DFT results

crystal	symmetry	case	theory	result	experiment
indium monotelluride (InTe)	No. 194	-	vdW-DF3-opt2	calculated band gap 0.2 eV	InTe (P63/mmc): band gap = 2.1 eV (film, 1 layer, scanning tunnelling spectroscopy)
KAuPo	No. 51	-	hybrid DFT (HSE06)	band gap by HSE06 1.08 eV	-
Cu$_3$Al	No. 139	wavelength: 2480, thickness: 10	DFT (r2SCAN)	chroma C* 30; share of sunlight that a flat surface absorbs 22 %; transmittance of daylight through a film 10 nm thick 54 %; width of the hyperbolic range of photon energy 0.00 eV; contrast of the reflectance between polarisations at 2480 nm 1 points	-
potassium vanadium antimonide (KV$_3$Sb$_5$)	No. 191	compare: mixture	LDA against the same mixture	energy in LDA above the mixture of its competing phases -48 meV per atom	-